First-principles data

LiAg3TiSe4 (P-43m) by LDA+U => computed minimum direct energy gap 1.641 eV
Ta₂Se (No. 129) by SCAN+rVV10 => enthalpy of formation -0.47 eV per atom
ordered In₀.₅Al₁.₅NAs (No. 156), ε_biax = +0.5% in the (11-20) plane by PBEsol => a-axis lattice constant 3.654 Å, lattice constant c 12.19 Å, density 4.422 g/cm³, mean nearest-neighbor separation 2.162 Å, minimum first-shell distance around N 1.882 Å, d_max from N to its first coordination shell 2.185 Å
AuCs₂I (No. 160) by PET-MAD-S 1.6 (machine-learned potential) => atomic volume 52.1 Å³ per atom
Al₂Rh₆B (No. 225) by LDA (VWN) => near-Fermi-level density of states (DOS, window half-width ≈ 0.2 eV) 0.740 states/eV per atom
RhLaTe (No. 216) by HSE06 => computed energy band gap 1.25 eV
ordered Hg₀.₂₅Zn₀.₇₅Se₀.₅Te₀.₅ (No. 156), +1.5% axial strain in the [11-20] direction by Stillinger-Weber (force field) => strain-induced change in total energy 1.194 meV atom⁻¹, longitudinal stress in uniaxial tension (+) or compression (−) 0.946 GPa
SnCu₂Te₃ (No. 44) by PBEsol (remark: without LO-TO splitting) => maximum zone-center phonon frequency (no LO-TO splitting) 184 cm-1
Ta₄Ba₅O₁₅ (No. 164), +0.8% axial strain in the [1-100] direction by HSE06 => atomic volume 14.4 Å³ per atom [lab value: unstrained Ta4Ba5O15 (P-3m1): volume 14.23 Å³/atom (diffraction)]
K2Al2P2S (C2/m) by B1WC => computed minimum direct energy gap 3.171 eV
SO₂ (No. 1) by HSE06+BSE => ground-state direct-exciton binding energy 4.099 eV, E_opt (first bright exciton) 3.430 eV
MoP (No. 194) by PBEsol => atomic volume 14.2 Å³ per atom [lab value: MoP (P-6m2): volume 14.35 Å³/atom (diffraction)]
Ti2V2GeSi (P4mm) by r2SCAN => atomic volume 14.7 Å³ per atom
ordered Ca₀.₅Ba₀.₅TiO₃ (No. 38) by LDA => softest optical mode frequency at q = 0 (negative if unstable) 110.8 cm-1
AlInO₃ (No. 160), P = 12 GPa by PBEsol => atomic volume 10.4 Å³ per atom
CuF₃ (No. 182), ε_biax = -3% in the (10-10) plane, all other strains zero by BLYP+D3(BJ) => computed energy band gap 0.00 eV
rock-salt TiC (Fm-3m), -1% uniaxial strain along [111] by LDA => softest optical mode frequency at q = 0 (negative if unstable) 550.1 cm-1
ordered Sn₀.₄Ge₀.₂Si₀.₄ (No. 166), ε_biax = +1.6% in the (0001) plane, all other strains zero by r2SCAN (remark: without LO-TO splitting) => maximum zone-center phonon frequency (no LO-TO splitting) 393 cm-1
TlCoCl3 (P63/mmc), -2.4% biaxial strain in the (10-10) plane, other dimensions held by LDA+U => net spin moment 0.60 μ_B/atom
Ga₄HgP₄Te (No. 160), lattice fixed to that of HgGa₄P₄Se by HSE06 => computed minimum direct energy gap 0.498 eV
ordered In₀.₂₅Al₀.₇₅As₀.₂₅P₀.₇₅ (No. 38) by r2SCAN => atomic volume 22.3 Å³ per atom
TaRbAs₂ (No. 122) by HSE06 => density 4.782 g/cm³, mean nearest-neighbor separation 2.725 Å, a-axis lattice constant 7.315 Å, lattice constant c 10.80 Å, mean distance between the rubidium site and the 4 closest atoms 3.594 Å
RhRuBa₂Ge₂ (No. 115), +1% axial strain in the [100] direction by vdW-DF-C09 => near-Fermi-level density of states (DOS, window half-width ≈ 0.2 eV) 0.569 states/eV per atom, strain-induced change in total energy 0.747 meV atom⁻¹, longitudinal stress in uniaxial tension (+) or compression (−) 0.971 GPa
CaMg2Zn3 (P4/mmm) by PBEsol => computed energy band gap 0.00 eV